How well do first-principles methods describe Pr(HPO3)(H2PO2)·2H2O (P212121)?

Volume: calculated: r2SCAN+rVV10 11.11 Å³/atom | experiment: 11.59 Å³/atom (diffraction)